DFT results

CoMnO3 in R-3, +0.8% biaxial strain in the (0001) plane by MACE-MPA-0 (machine-learned potential) (remark: not the ground state) → E_strain 1.234 meV/atom, average in-plane stress (σ_xx + σ_yy)/2 (tensile > 0) 2.356 GPa
Co3PtSi4 in R3, +3.6% shear strain between [0001] and [1-100] by PBE → density of electronic states g(E) within roughly 0.2 eV on either side of the Fermi level 0.432 states/eV per atom, E_strain 3.524 meV/atom, shearing stress (τ) 2.637 GPa
ordered In0.75Ga0.25P in P-43m, -2% [110] uniaxial strain by PBE → density 4.521 g/cc, average distance from each atom to its closest neighbor 2.465 Å, minimum first-shell coordination distance d_min of P 2.405 Å, largest P–ligand distance in the first coordination shell 2.567 Å, mean transverse normal strain 0.511 %
ordered CuCl0.5Br0.5 in P3m1 by SevenNet-l3i5 (machine-learned potential) → V/N 21 Å³/atom
Zr2NbN3 in P-3m1 by PBE → length of lattice vector a 3.212 Å, c 7.824 Å, density 7.536 g/cc, average distance from each atom to its closest neighbor 2.258 Å
ZrCrN2 in P-6m2 by r2SCAN+rVV10 (remark: doubtful) → avg. Fermi velocity v_F 2.738 10⁵ m/s
Hf2SSe2Te in P3m1, at 0.5 GPa by optB86b-vdW → density of electronic states g(E) within roughly 0.2 eV on either side of the Fermi level 0.201 states/eV per atom
ordered W0.5Mo0.5SSe in P-6m2, (0001) in-plane biaxial strain of -3% by r2SCAN+rVV10 → calculated energy gap 1.0 eV [experiment: W0.5Mo0.5SSe (alloy, P63/mmc): optical gap = 1.74 eV (nanostructure, UV-Vis absorbance)]
ordered Ge1.5Si1.5N4 in Imm2, (100) in-plane biaxial strain of +1.5% by PBE → direction-averaged hole mass m_h (harmonic mean) 0.777 m_e, E_strain 7.744 meV/atom, average in-plane stress (σ_xx + σ_yy)/2 (tensile > 0) 8.820 GPa
Hg3S2Te in C2, C2-type order, 13% pairs of dissimilar atoms by LDA → V/N 23 Å³/atom
Ga2PSb in R3m, -0.5% biaxial strain in the (0001) plane by PBE → V/N 25 Å³/atom
Te4Se5 in P1, (100) in-plane biaxial strain of -1.5% by HSEsol → calculated energy gap 0.5 eV
ordered AlTe0.25Se0.5S0.25 in P3m1 by PBE+D3(BJ) → calculated energy gap 0.6 eV
TaGe in F-43m by revTPSS → V/N 24 Å³/atom
LiZnAuSn in F-43m, at 1.5 gigapascals by r2SCAN → density of electronic states g(E) within roughly 0.2 eV on either side of the Fermi level 0.210 states/eV per atom, avg. Fermi velocity v_F 11.31 10⁵ m/s
Gd2TiAlO6 in P4/mmm by PBEsol → largest local spin magnetic moment μ_spin 6.556 μB
VMoN2 in R-3m, at the lattice parameters of TaMoN2 by rev-vdW-DF2 → net magnetization 0.3 μ_B/atom
CsRbGeBrI5 in Imm2, at the lattice parameters of CsRbSnBrI5 by PBEsol → calculated energy gap 0.0 eV
CoIr2RuSi4 in Pm, at 6 gigapascals by LDA → net magnetization 0.0 μ_B/atom
CoMnAs2 in Pmn2_1 by LAK → net magnetization 1.0 μ_B/atom
ordered Ga0.75Al0.25P0.25As0.75 in Cm by GLLB-SC → direction-averaged hole mass m_h (harmonic mean) 0.190 m_e
Sb2GaAs3 in Imm2 by PBEsol → density 6.373 g/cc, average distance from each atom to its closest neighbor 2.622 Å, length of lattice vector a 4.018 Å, b-axis length 16.52 Å, c 4.223 Å, avg. NN distance at the Sb site (4 neighbors) 2.781 Å
TiW in Cmmm, +1.6% (010) biaxial strain, out-of-plane dimension fixed by PBE → average distance from each atom to its closest neighbor 2.785 Å, minimum first-shell coordination distance d_min of W 2.785 Å, largest W–ligand distance in the first coordination shell 2.792 Å
LaZn2 in P6/mmm, at 3 gigapascals by PBEsol → length of lattice vector a 4.568 Å, c 3.397 Å, density 7.296 g/cc, average distance from each atom to its closest neighbor 2.804 Å, minimum first-shell coordination distance d_min of Zn 2.637 Å, largest Zn–ligand distance in the first coordination shell 2.637 Å